Compound, Symmetry, System, expt., Method, Remark, Result
Zr6Al2P, #189, -, -, r2SCAN+D3(BJ), -, DOS near EF (about ±0.2 eV) 0.909 states/eV per atom
HfPb, #63, -, -, HSE06, -, DOS near EF (about ±0.2 eV) 0.422 states/eV per atom; average band velocity magnitude at EF 3.923 10⁵ m/s
W2MoPt, #123, -, -, MS2, doubtful: it includes the strain energy of another functional's geometry, enthalpy of formation -0.04 eV per atom
MgLaAgAu, #160, -, -, PET-MAD-S 1.6 (machine-learned potential), -, B0 68 GPa
SnGe, #186, uniaxial strain ∥ [0001]: -1%, -, HSEsol, -, calculated energy gap 0.00 eV
Fe2Ga2S5, #164, uniaxial strain ∥ [11-20]: -1.2%, -, PBEsol+DMFT, not the ground state, largest lasting magnetic moment of any d shell in the paramagnetic regime 3.763 μB; max. d-shell μ_inst 3.800 μB
In5P3AsSb, Cm, +1.5% biaxial strain in the (001) plane, -, GW (G0W0@HSE06), -, calculated smallest direct gap 0.692 eV
Hf2PtNi, Amm2, -, -, SevenNet-0 (machine-learned potential), -, volume per atom 17.6 Å^3/atom
CuZnAlSe3, #8, -, -, PET-OMat-S+D3(BJ) (machine-learned potential), -, lowest optical phonon frequency at Γ (imaginary shown as negative) 52.47 cm-1
SrIr3B2, P6/mmm, -, -, r²SCAN, -, lattice parameter along the a axis 5.687 Å; lattice parameter c 2.933 Å; mass per unit volume 13.86 g cm⁻³; average nearest-neighbor distance 2.324 Å
Nb5Ga, P2/m, -0.75% uniaxial strain along [100], -, r2SCAN+D3(BJ), -, DOS near EF (about ±0.2 eV) 0.838 states/eV per atom
Ge5Si, #4, -, -, PBEsol, -, B0 63 GPa
Y2CoNiIn4, #38, -, -, AM05, -, enthalpy of formation -0.37 eV per atom
MgZr6Sn, #187, -, -, PBEsol, -, B0 99 GPa
InAlPAs, #26, -, -, B3PW91, -, calculated energy gap 2.26 eV
lutetium tantalate, #13, uniaxial strain ∥ [010]: +1.6%, -, PBEsol, without LO-TO splitting, highest Γ-point phonon frequency 805 cm-1
Al2PSb, #160, -, -, PET-MAD-S 1.6 (machine-learned potential), -, mean phonon thermal conductivity κph at a temperature of 300 K 21.86 W/(m·K); basal-plane (⊥ c) lattice thermal conductivity at T = 300 K 27.19 W/(m·K); directionally averaged lattice thermal conductivity at 300 K without isotope scattering 22.06 W/(m·K)
PdPtF6, R-3, -, -, r2SCAN+rVV10+SOC, -, calculated energy gap 0.00 eV
RuCu, #123, constrained to the RuIr lattice, -, rSCAN, doubtful, net magnetic moment μ 0.77 μ_B/atom
Na3AuI2, #139, -, -, PET-MAD-S 1.6 (machine-learned potential), -, volume per atom 31.1 Å^3/atom
MgBi2ZrO6, #148, -, -, r²SCAN, -, static dielectric constant 55.7
LaHfNi, #129, -, -, PBEsol+DMFT, -, largest lasting magnetic moment of any d shell in the paramagnetic regime 0.041 μB; max. d-shell μ_inst 1.050 μB; quasiparticle mass enhancement factor m*/mb 1.040
MoW3N4, #38, -, -, PET-OMAD-S (machine-learned potential), -, lowest optical phonon frequency at Γ (imaginary shown as negative) 111.1 cm-1
CaMg2P2O8, P-3, -, -, r²SCAN, -, electron effective mass 0.51 m0
RuNi3Si2, #99, -, -, r²SCAN, -, mass per unit volume 7.946 g cm⁻³; average nearest-neighbor distance 2.292 Å; lattice parameter along the a axis 3.402 Å; lattice parameter c 6.020 Å; ⟨d⟩ from the Ru site to its 13 NNs 2.707 Å
Mg3ZnIn2, #123, -, -, HSE06, -, volume per atom 21.5 Å^3/atom
yttrium orthoaluminate, #74, -, -, HSE06, -, calculated smallest direct gap 6.065 eV
Na3AlP2, #72, -, volume 22.63 Å³/atom (diffraction), SCAN+rVV10, -, volume per atom 21.8 Å^3/atom
W3TiSi8, P4/mmm, -, -, HSE06, -, DOS near EF (about ±0.4 eV) 0.169 states/eV per atom
η-AuSn4, #68, uniaxial strain ∥ [100]: -3%, -, HSE06, -, calculated energy gap 0.00 eV
Cd3ZnTe2S2, #25, -, -, PBEsol, -, enthalpy of formation -0.49 eV per atom
Mg3IrAu2, #123, -, -, PBEsol, without LO-TO splitting, highest Γ-point phonon frequency 322 cm-1